Calculated properties

Te (Pm-3m), -1% biaxial strain in the (001) plane; PET-MAD-S 1.6 (machine-learned potential); V/N 32.0 Å³/atom [expt.: unstrained Te (P3221): volume 33.77 Å³/atom (diffraction)]
TaTiGeSi3 (C2); r2SCAN (remark: doubtful: it includes the strain energy of another functional's geometry); formation enthalpy -0.42 eV atom⁻¹
anatase HfO2 (I41/amd); PBE; lowest optical phonon frequency at Γ (imaginary shown as negative) 114.5 1/cm
GeSe10Sn4 (No. 164), +2.4% uniaxial deformation along [1-100]; MACE-MPA-0+D3(BJ) (machine-learned potential); V/N 25.1 Å³/atom
As3La3SSr (No. 187); PBEsol; electron band mass 0.91 m_e
theta-Al2Cu (I4/mcm); PBEsol; volumetric mass density 4.492 g cm⁻³; average nearest-neighbor distance 2.511 Å; a 5.997 Å; c-axis length 4.832 Å; min. NN distance for Cu 2.416 Å [expt.: density 4.35 g/cm³, a = 6.066, c = 4.874 Å (θ (tetragonal))]
S2Ta, 2D form; MACE-MPA-0 (machine-learned potential); average two-dimensional elastic modulus E_2D 86.97 N/m
BiIn2SbTe6, 2D form, uniaxially strained by -2% along a shortest lattice vector; PBE (remark: doubtful: the gap is so narrow that the bands may be inverted); electron band mass 0.16 m_e
CrO12W3 (No. 25); SevenNet-l3i5 (machine-learned potential); V/N 14.1 Å³/atom
Hf2ZrC2N (P3m1), +2.4% biaxial strain in the (0001) plane; RPBE; D(E) averaged from about 0.2 eV below to about 0.2 eV above E_F 0.176 states/eV per atom
Sr2HfZrO6 (P4/mbm); PBE; theoretical min. direct gap 3.877 eV
rock-salt BrLi (No. 225); GW (G0W0 from PBE); theoretical E_gap 7.17 eV [expt.: band gap 7.6 eV (NaCl structure)]
CFeO2Sr (No. 123), spin polarisation off; PBE; a 4.024 Å; c-axis length 3.580 Å; volumetric mass density 5.370 g cm⁻³; average nearest-neighbor distance 2.059 Å
SbSe3 (No. 123); PET-OMAD-S (machine-learned potential); V/N 23.5 Å³/atom
SSeZn2 (No. 156); RPBE (remark: without LO-TO splitting); highest phonon wavenumber at q = 0 (without LO–TO splitting) 272 1/cm
Li2NbO6Ta (No. 148), under biaxial strain of +1.2% in the (0001) plane; MACE-MPA-0 (machine-learned potential); energy relative to the unstrained structure 2.422 meV atom⁻¹; average in-plane stress (σ_xx + σ_yy)/2 (tensile > 0) 2.881 GPa